ordered Ta₀.₅Nb₀.₅N (No. 44) by PBE → density of states within about 0.4 eV of the Fermi level 0.090 states/eV per atom, shear modulus (Hill average) 228.2 GPa, Young's modulus (Hill average) 555.1 GPa, Poisson's ratio (Hill average) 0.216
Fe₃Co₂Ni (No. 164), (112̄0) surface, 4.0 Å thick layer by SevenNet-l3i5 (machine-learned potential) → surface energy 1.77 J/m2
SrAg₄CdO₄ (No. 5), neutral O monovacancy (VO) (4-fold site), 30-atom cell, chemical potentials of the pure elements by PBE → formation energy 1.93 eV
rutile tungsten dioxide (No. 136), (100) surface, 9.9 Å thick layer by PBEsol → surface energy 1.87 J/m2
MoSeTe (R3m), sheet, 2 layers by LDA (remark: doubtful) → electron affinity 3.63 eV
NaAlSi (P4/nmm) by LDA → lattice constant a 4.069 Å, lattice constant c 7.187 Å, density 2.178 g/cm³, mean distance to the nearest neighbour 2.710 Å, shortest distance between two atoms 2.541 Å; vs experiment: a = 4.122, c = 7.363 Å (anti-PbFCl type, tetragonal, XRD)
Ta₂VN₃ (No. 174), Hf-on-Ta substitution (Hf_Ta) (6-fold site), doped with 8.33% hafnium by LDA → density of states within about 0.4 eV of the Fermi level 0.198 states/eV per atom
Li₄CdP₂ (No. 166) by PBE (remark: without LO-TO splitting) → highest zone-center phonon frequency 404 cm-1
bcc tantalum, (110) surface, 9.3 Å thick layer by PBEsol → density of states within about 0.2 eV of the Fermi level 1.285 states/eV per atom
Ti₂Sn (No. 194), (112̄0) surface, 7.0 Å thick layer by LDA → density of states within about 0.2 eV of the Fermi level 1.319 states/eV per atom
CdBrI (No. 156) by HSE06@PBE → theoretical band gap 2.98 eV
Ta₂Nb₂SeS₃Te₄, ultrathin sheet by PBE+rVV10L → density of states within about 0.4 eV of the Fermi level 0.642 states/eV per atom
ordered CdS₀.₅Se₀.₅ (No. 160), (112̄0) surface, 4.2 Å thick layer by PBEsol → ionization energy 5.85 eV
NbMoS₄ (No. 187), Fe-on-Mo substitution (FeMo), on 1 of 4 sublattice sites by PBE+D3(BJ) → density of states within about 0.4 eV of the Fermi level 0.510 states/eV per atom, spin polarisation near the Fermi level 9.85 %, net spin moment of the cell 1.563 μB, largest spin moment on one atom 1.225 μB
wurtzite GaAs (P63mc) by PET-OMat-S (machine-learned potential) → formation energy -0.33 eV/atom; vs experiment: GaAs (F-43m): formation enthalpy = -71 kJ/mol, or -0.368 eV/atom (298 K)
CuPt-ordered InAlP2 (R3m), (11-20) surface, 8.0 Å film by rSCAN → theoretical band gap 1.72 eV; vs experiment: In0.5Al0.5P (zincblende random alloy, F-43m): smallest direct gap = 2.6 eV (film, low-temperature optical absorption)
orthorhombic tin selenide (No. 62), ultrathin sheet, layer number N = 1 by r2SCAN+rVV10 → ionization energy 4.46 eV; vs experiment: SnSe (orthorhombic (GeS-type, Pnma)): ionisation energy = 4.92 eV ((100) face, XPS secondary cut-off)
CaBe2Ge2-type LaNi₂As₂, (100) surface, 8.4 Å thick layer by PBEsol → theoretical band gap 0.00 eV
GeBi₂Te₄ (No. 160) by rSCAN (remark: doubtful) → mean electron effective mass 0.26 m_e
Li₄PH (No. 88), (001) surface, 12.1 Å thick layer by MS2 (remark: doubtful: it includes the strain energy of another functional's geometry) → surface energy 0.73 J/m2
2H delafossite silver cobalt oxide by PBEsol → lattice constant a 2.843 Å, lattice constant c 12.24 Å
W₃Ge₂Si₄ (No. 12), (010) surface, 9.1 Å thick layer by SCAN → work function 4.42 eV
AgLi3 (Fm-3m) by PW91 → density of states within about 0.4 eV of the Fermi level 0.352 states/eV per atom
ordered Hf₀.₅Ti₀.₅O₂ (No. 26), neutral interstitial O (Oᵢ), 24-atom simulation cell by r2SCAN → largest shift of a host atom 0.774 Å